DFT results

1. zinc-blende ZnS in F-43m, -1.2% biaxial strain in the (001) plane: DFT (PBE) (remark: without LO-TO splitting) top zone-centre optical mode 271 1/cm [experimental value: unstrained ZnS (F-43m): highest zone-centre phonon 277.5 cm⁻¹ (16 K, Raman scattering)]